Simulation summary

1. WMo2TiSe8 (space group P3m1): rVV10 average DOS within approximately ±0.4 eV of the Fermi level 0.198 states/eV per atom, G_VRH 26.70 GPa, polycrystalline Young's modulus (Hill) 67.56 GPa, C11 149.6 GPa, C12 43.44 GPa, C13 13.78 GPa
2. MnSnPb (space group Ima2): v2-sregTM computed energy band gap 0.00 eV
3. cubic vanadium(IV) oxide (VO2) (space group No. 225), on the lattice of WO2: LDA+U magnetic moment per atom 0.35 μB/atom
4. PdCoSn6 (space group R-3): LDA (remark: doubtful: it includes the strain energy of another functional's geometry) formation energy per atom -0.11 eV per atom
5. tetragonal Sn4NbTa (space group No. 97), +4.5% biaxial strain in the (110) plane: TM average DOS within approximately ±0.2 eV of the Fermi level 0.635 states/eV per atom
6. tetragonal Ba2OTe (space group No. 129): HSE06 unit cell dimension a 5.059 angstrom, lattice parameter c 10.04 angstrom, mass density 5.405 g cm⁻³, average nearest-neighbor distance 2.786 angstrom; vs measured: a = 5.034, c = 9.944 Å (single crystal, 200 K, single-crystal X-ray diffraction)
7. monoclinic C12H6Se6 (space group No. 15), at 6 GPa: r2SCAN+D3(BJ) (remark: doubtful: two programs disagree under rVV10) lattice parameter c 5.717 angstrom; vs measured: C12H6Se6 (C2/c): a = 24.64, b = 11.077, c = 5.64 Å (single crystal, 295.02 K, single-crystal X-ray diffraction, on the paper's own axes)
8. trigonal Cu2Ni3Co (space group No. 156), -1.2% uniaxial strain along [11-20]: PBEsol+DMFT largest screened d-shell local moment in the paramagnetic phase 0.982 μ_B, instantaneous d-shell moment (maximum over sites) 1.669 μ_B, quasiparticle mass renormalization 2.233
9. NiMnSb2O8 (space group Cmmm): PET-OMat-S (machine-learned potential) (remark: without LO-TO splitting) ω_max(Γ) 704 1/cm
10. tetragonal AlBN2 (space group No. 115), +1.5% biaxial strain in the (110) plane: PBEsol unit cell dimension a 2.796 angstrom, lattice parameter c 8.346 angstrom, mass density 3.352 g cm⁻³, average nearest-neighbor distance 1.721 angstrom, shortest N–neighbor distance in the first coordination shell 1.645 angstrom, maximum first-shell N–neighbour separation r_max 1.855 angstrom
11. TaSiGe (space group P3112): mBEEF (remark: doubtful: the average over energy may be far from the value at the Fermi level itself, and can even change the other way) average DOS within approximately ±0.2 eV of the Fermi level 0.347 states/eV per atom
12. rhombohedral Al3Ra2BaSi3H3 (space group No. 146): r2SCAN average volume per atom 22.1 Å3/atom
13. tetragonal Pd4Pt2ZrHf (space group No. 123): SevenNet-0 (machine-learned potential) average volume per atom 16.4 Å3/atom
14. tetragonal In4Ni5Mn (space group No. 123): r2SCAN average DOS within approximately ±0.2 eV of the Fermi level 0.526 states/eV per atom, spin polarisation near the Fermi level -14.93 %, maximum site-projected spin moment 3.654 μ_B
15. tetragonal SnInSb (space group No. 107): SCAN+rVV10 formation energy per atom 0.11 eV per atom
16. tetragonal V5Se4 (space group No. 87), +2.25% biaxial strain in the (001) plane, other dimensions held: PET-MAD-S 1.6 (machine-learned potential) strain energy 12.37 meV per atom, average in-plane stress (σ_xx + σ_yy)/2 (tensile > 0) 5.239 GPa
17. body-centered cubic molybdenum, -2.25% biaxial strain in the (111) plane: AM05 average DOS within approximately ±0.2 eV of the Fermi level 0.603 states/eV per atom, average Fermi velocity 8.245 10⁵ m/s, strain energy 21.50 meV per atom, average in-plane stress (σ_xx + σ_yy)/2 (tensile > 0) -10.23 GPa
18. TiGe (space group P-6m2), on the lattice of SnGe: rSCAN average DOS within approximately ±0.2 eV of the Fermi level 0.994 states/eV per atom, average Fermi velocity 1.695 10⁵ m/s, spin polarisation near the Fermi level 16.13 %, maximum site-projected spin moment 1.023 μ_B
19. Nb2Os3Sn2 (space group R3m): SCAN+rVV10 optical transition energy (median) 2.970 eV
20. monoclinic GaAgMg2SeO3 (space group No. 8): LDA (remark: doubtful: it includes the strain energy of another functional's geometry) formation energy per atom -1.73 eV per atom
21. orthorhombic Ag2CdMgCs2S4 (space group No. 21): HSE06 computed direct gap E_g,dir 3.276 eV, optical transition energy (median) 7.055 eV
22. hexagonal CuNi3CaB (space group No. 191): OFR2 average volume per atom 12.3 Å3/atom
23. cubic MnNaKH6 (space group No. 216): WC average volume per atom 12.8 Å3/atom
24. tetragonal CdPb6S7 (space group No. 139), +1% biaxial strain in the (001) plane: r2SCAN computed direct gap E_g,dir 1.060 eV
25. tetragonal IrLaAs (space group No. 109): r2SCAN computed energy band gap 0.00 eV; vs measured: band gap = 0 eV (a metal, no gap)
26. rhombohedral Ga4CdSb4Se (space group No. 160), +1.6% biaxial strain in the (0001) plane: N12 strain energy 4.341 meV per atom, average in-plane stress (σ_xx + σ_yy)/2 (tensile > 0) 1.637 GPa
27. trigonal Ga3InP3Sb (space group No. 156): PET-OMAD-S (machine-learned potential) formation energy per atom -0.23 eV per atom
28. BiTeSe3 (space group P21/m), at 6 GPa: OFR2 average DOS within approximately ±0.2 eV of the Fermi level 0.183 states/eV per atom
29. monoclinic Cu4PbSrO6 (space group No. 12), -4.5% uniaxial strain along [100]: SevenNet-0 (machine-learned potential) strain energy 15.59 meV per atom, tension-positive uniaxial stress -8.231 GPa
30. cubic VCaO3, on the lattice of SrVO3: PBEsol (remark: doubtful) magnetic moment per atom 0.06 μB/atom
31. Mg2YAsO6 (space group R3): rSCAN formation energy per atom -2.70 eV per atom
32. monoclinic W5Mo4 (space group No. 12): r2SCAN average volume per atom 15.8 Å3/atom